SrMgSi2O6 in C2/c, (110) surface by r2SCAN meta-GGA → ionisation energy 7.12 eV
triclinic lanthanum osmium molybdenum oxide (La4OsMo5O24) in No. 1 by r2SCANh → ΔE_f -2.57 eV atom⁻¹
Zr2CN in R-3m by DFT (PBEsol) → shear modulus 181 GPa, tensile modulus 439 GPa
trigonal ZnP2O6N2H6 in No. 147 by HSE06 hybrid DFT → theoretical lowest direct bandgap 6.98 eV
hexagonal In2Te3O9 in No. 176 by HSE06 hybrid DFT → theoretical lowest direct bandgap 4.82 eV, theoretical band gap in the presence of spin-orbit coupling 4.74 eV, volumetric mass density 5.15 g cm⁻³, energy relative to competing phases 37 meV atom⁻¹
triclinic PbMn4O10Se in No. 1 by r2SCAN+U+rVV10 → E_exfol 28.3 meV Å⁻², E_exf (no vdW term) 13.5 meV Å⁻²
tetragonal Al10Ga4Ca2Sr10O32Te in No. 82, point defect Be_Al by the study of a defect (r2SCAN, against HSE06's band edges, with one trapped carrier's self-interaction removed) → dopant formation energy at mid-gap 0.08 eV
triclinic cadmium indium phosphide (Cd7InP16) in No. 1, spin-restricted by r2SCANh → volumetric mass density 4.13 g cm⁻³
cubic indium digermanate by r2SCAN meta-GGA → cell volume per atom 10.5 Å3/atom; vs experimental value: In2Ge2O7 (C2/m): volume = 12.73 Å³/atom (300 K, diffraction)
Gd2IrTe in Pnma, (100) surface by r2SCAN+rVV10 → electron work function 4.40 eV
rhombohedral manganese vanadium oxide (Mn13V2O30) in No. 148 by r2SCAN+U+rVV10 → E_exfol 10.8 meV Å⁻²
cubic silver metaantimonate (AgSbO3) in No. 227 by r2SCAN meta-GGA → volumetric mass density 6.78 g cm⁻³, energy relative to competing phases -40 meV atom⁻¹, cohesive energy E_c 3.94 eV atom⁻¹